r²SCAN+rVV10 run on TlLi3Cl6 (space group C2/m, monoclinic) (remark: without LO-TO splitting) finished: highest Γ-point phonon frequency = 324 cm^-1
r²SCAN+rVV10 run on In2S3 (space group Ia-3, cubic) (remark: without LO-TO splitting) finished: highest Γ-point phonon frequency = 344 cm^-1; vs experimental value: In2S3 (tetragonal defect spinel, I41/amd): highest zone-centre phonon 367 cm⁻¹ (Raman scattering)